When rhombohedral Zr$_{2}$PSe$_{2}$ (R$\bar{3}$m, rhombohedral) is calculated with r2SCAN+rVV10, the ΔH$_{f}$ is -1.6 eV/atom. When tetragonal MgGaBO$_{4}$ (I$\bar{4}$, tetragonal) is calculated with DFT (r2SCAN), the ΔH$_{f}$ is -2.5 eV/atom. We ran r2SCAN+rVV10 on rhombohedral dithallium sulfide (Tl$_{2}$S) (R$\bar{3}$m, rhombohedral) and found that its ΔH$_{f}$ is -0.4 eV/atom. Measurements on Tl2S (R-3) find a formation enthalpy of -97.1 kJ/mol, or -0.335 eV/atom (298 K). When tetragonal KMnCrSe$_{2}$ (I$\bar{4}$m2, tetragonal) is calculated with DFT (r2SCAN), the ΔH$_{f}$ is -1.0 eV/atom. We ran DFT (PBE) on tetragonal SrCu$_{2}$Sb$_{2}$ (P4/nmm, tetragonal) and found that its ΔH$_{f}$ is -0.4 eV/atom. We ran DFT (PBE) on orthorhombic YSc$_{5}$Al$_{2}$ (Amm2, orthorhombic) and found that its ΔH$_{f}$ is -0.2 eV/atom. When rhombohedral Cu$_{4}$S$_{3}$ (R$\bar{3}$m, rhombohedral) is calculated with DFT (r2SCAN), the ΔH$_{f}$ is -0.2 eV/atom. We ran DFT (r2SCAN) on orthorhombic PtHf$_{2}$O$_{6}$ (Pnnm, orthorhombic) and found that its ΔH$_{f}$ is -2.6 eV/atom. We ran DFT (PBE) on tetragonal CuMnSeBr (P4/nmm, tetragonal) and found that its ΔH$_{f}$ is -0.4 eV/atom. We ran DFT (PBE) on monoclinic CsGeSbS$_{4}$ (P2$_{1}$, monoclinic) and found that its ΔH$_{f}$ is -0.6 eV/atom. We ran r2SCAN+U on Sr3V2W2O12 (P4/mmm) and found that its ΔH$_{f}$ is -2.7 eV/atom. When triclinic FeRuO$_{3}$F$_{2}$ (P$\bar{1}$, triclinic) is calculated with DFT (r2SCAN), the ΔH$_{f}$ is -1.7 eV/atom. When rhombohedral Dy$_{2}$SiTe (R$\bar{3}$m, rhombohedral) is calculated with DFT (PBEsol), the ΔH$_{f}$ is -1.1 eV/atom. We ran DFT (r2SCAN) on cubic LuNbOs$_{2}$ (Fm$\bar{3}$m, cubic) (no spin) and found that its ΔH$_{f}$ is -0.3 eV/atom. When Cs2KCoF6 (Fm-3m) is calculated with r2SCAN+rVV10, the ΔH$_{f}$ is -2.8 eV/atom. When trigonal PrLi3Sb2 (P-3m1, no. 164) is calculated with r2SCAN+rVV10, the ΔH$_{f}$ is -1.0 eV/atom. When BiTeI (Pnma) is calculated with r2SCAN+D4, the ΔH$_{f}$ is -0.4 eV/atom. As measured, BiTeI (P3m1) has a formation enthalpy of -82.58 kJ/mol, or -0.2853 eV/atom (298 K, EMF data of Aliev and Babanly 2008). When monoclinic Y$_{2}$C$_{2}$Te (C2/m, monoclinic) is calculated with DFT (r2SCAN), the ΔH$_{f}$ is -0.9 eV/atom. When rhombohedral NiTeF$_{6}$ (R$\bar{3}$, rhombohedral) is calculated with r2SCAN+U, the ΔH$_{f}$ is -2.2 eV/atom. We ran DFT (r2SCAN) on orthorhombic W$_{2}$OsB (P2$_{1}$2$_{1}$2$_{1}$, orthorhombic) (no spin) and found that its ΔH$_{f}$ is -0.2 eV/atom. When rhombohedral UTi$_{2}$Ta$_{2}$N$_{5}$ (R$\bar{3}$m, rhombohedral) is calculated with DFT (r2SCAN), the ΔH$_{f}$ is -1.6 eV/atom. We ran DFT (r2SCAN) on LiPt7 (Fm-3m) and found that its ΔH$_{f}$ is -0.3 eV/atom. When tetragonal Ti$_{2}$H$_{3}$ (P$\bar{4}$m2, tetragonal) is calculated with DFT (PBEsol), the ΔH$_{f}$ is -0.5 eV/atom. In the lab, TiH1.5 (alloy, Fm-3m) shows a formation enthalpy of -98.39 kJ/mol (reaction calorimetry with H2 gas at 323 K). We ran DFT (r2SCAN) on Gd2Co7-type Th$_{2}$Co$_{7}$ and found that its ΔH$_{f}$ is 0.0 eV/atom.